Simulation summary

With r2SCAN+rVV10, we obtain for LiInH4 in I41/a a ΔHf of -0.01 eV per atom. Calculations on scheelite-type SrZnF4 with hybrid DFT (HSE06) yield a calculated min. direct gap of 7.50 eV, a ρ of 4.31 g cm⁻³ and a formation energy with respect to competing phases of 4 meV per atom. With DFT (r2SCAN), we obtain for NbNi5Ga4 in P-3m1, No. 164 a ρ of 8.83 g cm⁻³, a formation energy with respect to competing phases of 27 meV per atom, a cohesion energy of 4.48 eV per atom and an electronic density of states at the Fermi level N(EF) of 0.53 per eV per atom. With r2SCAN+rVV10, we obtain for PdBr2F in Immm, No. 71 a lowest optical phonon frequency at Γ of 62 cm⁻¹ and a frequency of the highest optical mode at q = 0 neglecting LO–TO splitting of 516 cm⁻¹. Calculations on LuMg2Ga2 in I4/mmm, No. 139 (compare: mixture) with PBE against the same mixture yield a formation energy from competing phases (GGA-PBE) of 53 meV per atom. With r2SCAN with independent particles and HSE06's gap, at 589 nm, we obtain for BS2 in Cm, No. 8 a birefringence at 589 nm (if below the direct band gap) of 0.756 and an index of refraction at λ = 589 nm (if hν is below the direct bandgap) of 2.12. Calculations on CaRhH7 in Cm with DFT (r2SCAN) yield a ΔHf of -0.31 eV per atom. Calculations on BaCd3Ge2 in P6/mmm, No. 191 with r2SCAN, for the best-conducting or the mean polarisation yield a lowest plasmon energy (best-conducting or mean polarization) of 10.75 eV. Calculations on half-Heusler MgPdSb with DFT-PBEsol yield a ρ of 6.81 g cm⁻³ and an electronic density of states at the Fermi level N(EF) of 0.41 per eV per atom. Calculations on Mg2VN3 in Cmc2_1, No. 36 with DFT (r2SCAN) yield a ρ of 3.27 g cm⁻³, a formation energy with respect to competing phases of -120 meV per atom and a cohesion energy of 4.90 eV per atom. With a model fitted to full electron-phonon transport (PBEsol, on bands fitted to HSE06's), we obtain for CaMg2Sb2 in P-3m1, No. 164 (carriers: electrons) an optimal orientation-averaged n-type S²σ from a model fitted to full e-ph matrix elements of 21 μW/(cm K²). With derived from harmonic phonons (r2SCAN+U, with PBEsol+U's Born charges), we obtain for Li9Cr2F15 in P-1, No. 2 a volumetric specific heat at 298 K from r2SCAN+U harmonic phonons of 3.52 MJ/(m³·K). With linear response in PBEsol, we obtain for TiTa6W in R3m, No. 160 a dimensionless e-ph coupling constant of 0.89. Calculations on Ta3Ru4Ga in Im-3m, No. 229 with DFT (r2SCAN) (remark: the magnetic order is undecided) yield a largest atomic magnetic moment of 0.22 Bohr magnetons, a saturation magnetization of 0.08 T, a spin polarization ratio at the Fermi energy (absolute value) of 33 % and a magnetic energy difference ΔE = E_other − EFM (lowest-energy other order) of 1.9 meV per magnetic atom. With DFT (r2SCAN), we obtain for Ba2PdWO6 in I4/m, No. 87 a ΔHf of -2.42 eV per atom. With phonons alone in r2SCAN, at 300 K, we obtain for MgCuGe in P4/nmm, No. 129 an electron mean free path λ at room temperature (r2SCAN) of 14.8 nm. Calculations on Al4Sb2O9 in Pbam, No. 55 with hybrid DFT (HSE06) yield a calculated band-gap energy of 4.13 eV. Calculations on BeInAlTe4 in I-4, No. 82 with r2SCAN+rVV10 yield a ρ of 5.19 g cm⁻³, a formation energy with respect to competing phases of -3 meV per atom and a cohesion energy of 3.38 eV per atom. Calculations on YThP2 in Pmmn, No. 59 with DFT (r2SCAN) yield a ρ of 6.58 g cm⁻³, a cohesion energy of 6.02 eV per atom and an electronic density of states at the Fermi level N(EF) of 0.339 per eV per atom. With r2SCAN+rVV10, we obtain for PdGaGe in F-43m, No. 216 a V/N of 17.4 Å3/atom. With r2SCAN+rVV10, we obtain for 3R-WS2 a ΔHf of -0.92 eV per atom. Experiment gives WS2 (P63/mmc) a formation enthalpy of -0.8962 eV/atom (thermochemical tables). With r2SCAN+rVV10 with independent particles and HSE06's gap, at 589 nm, we obtain for BaSrSbO4 in P1, No. 1 a birefringence at 589 nm (if below the direct band gap) of 0.155 and an index of refraction at λ = 589 nm (if hν is below the direct bandgap) of 2.18. Calculations on LiSr2MnH6 in P-3m1, No. 164 with the Bethe-Salpeter equation (on r2SCAN's bands) yield a Bethe-Salpeter binding energy Eb of the first singlet exciton of 0.972 eV, an energy of the first bright exciton relative to the lowest singlet exciton of 805 meV, an offset above S1 of the lowest singlet exciton that is not optically dark of 659 meV, a total oscillator strength f_tot of the first bright exciton of 0.17 per nm³, a lowest bright exciton oscillator strength for optimally polarised light of 0.3 per nm³ and a singlet–triplet energy gap ΔEST of 382.9 meV. Calculations on CaLaH4F in R3m, No. 160 with DFT (r2SCAN) yield a net spin moment of 0.00 μB/atom. With r2SCAN+rVV10, we obtain for CaSc2I6 in P312 a ΔHf of -1.44 eV per atom. Calculations on HoMgSn in I4/mmm with DFT (r2SCAN) yield a bulk resistivity at room temperature of 24.4 μΩ-cm. With hybrid DFT (HSE06), we obtain for BaGa2Te4 in Cccm, No. 66 a calculated min. direct gap of 1.34 eV. Calculations on AcIn in Pm-3m, No. 221 with DFT-PBEsol yield a bulk resistivity at room temperature of 44.5 μΩ-cm. Calculations on K2Ti2O5·2H2O in C2/m with r2SCAN+rVV10 yield a calculated band-gap energy of 3.83 eV. Calculations on B2SO6 in Ibam, No. 72 (temperature: 300) with PET-OMAD, anharmonic (SCPH), on a structure that the potential relaxed and DFT didn't yield a MLIP-based SCPH lowest static phonon frequency of the superlattice at room temperature of 52 cm⁻¹, a lowest static phonon frequency among unit-cell-doubling modes at room temperature from SCPH using a machine-learning interatomic potential of 82 cm⁻¹, a lattice anharmonicity σ from SCPH calculations at room temperature with a machine-learned force field of 0.23, a vibrational contribution to the free energy at room temperature by SCPH with a machine-learned force field (MLFF) of 100.7 meV per atom and a dynamical stabilization temperature (SCPH, machine-learned potential) of 0.0 K. With r2SCAN+rVV10, we obtain for GeP2 in P-42_1m, No. 113 a hole effective mass in the heaviest direction of 0.69 m0, a VB1–VB2 splitting at the VBM of 0.14 eV, a minimum energy separation to the next conduction band for states near the CBM of 0.92 eV, a smallest energy separation to the next band among states near the valence band maximum of 0.00 eV and a limited electron DOS mass of 0.78 m0. Calculations on Li4H in R-3m, No. 166 with anisotropic Eliashberg theory in PBEsol yield a superconducting critical temperature Tc (anisotropic Migdal–Eliashberg) of 3.1 K.